PBE run on zincblende zinc(II) selenide (F-43m) finished: mean atomic volume = 24 A^3/atom [experiment: volume 22.55 Å³/atom (diffraction)]
PBE run on SrGaSiH (P3m1), ε_biax = +2% in the (0001) plane finished: mean atomic volume = 20 A^3/atom [experiment: unstrained SrGaSiH (P3m1): volume 19.00 Å³/atom (diffraction)]
vdW-DF-C09 run on Pd2BC2 (I4/mmm) finished: mean atomic volume = 10 A^3/atom
MACE-MPA-0 (machine-learned potential) run on CaSi2 (calcium disilicide) (I4/mmm) finished: mean atomic volume = 24 A^3/atom [experiment: CaSi2 (P-3m1): volume 22.25 Å³/atom (diffraction)]
PET-MAD-S 1.6 (machine-learned potential) run on spinel magnesium indium sulfide finished: mean atomic volume = 22 A^3/atom [experiment: volume 21.80 Å³/atom (diffraction)]
PET-OMat-S (machine-learned potential) run on B2AsSb (P-4m2) finished: mean atomic volume = 16 A^3/atom
LDA run on BP (Fmm2) finished: mean atomic volume = 16 A^3/atom [experiment: BP (F-43m): volume 11.68 Å³/atom (diffraction)]
LDA run on SrMg2Sb2 (C2/m) finished: mean atomic volume = 29 A^3/atom [experiment: SrMg2Sb2 (P-3m1): volume 29.96 Å³/atom (diffraction)]
optB86b-vdW run on InGaN2 (R-3m) finished: mean atomic volume = 11 A^3/atom
PBEsol run on rock-salt NbC (Fm-3m) finished: mean atomic volume = 11 A^3/atom [experiment: volume 11.16 Å³/atom (diffraction)]
r2SCAN run on hcp scandium (P6_3/mmc), at p = 1.5 GPa finished: mean atomic volume = 24 A^3/atom [experiment: Sc (P63/mmc) at ambient pressure: volume 25.00 Å³/atom (diffraction)]
PBE run on face-centered cubic platinum finished: mean atomic volume = 16 A^3/atom [experiment: volume 15.08 Å³/atom (diffraction)]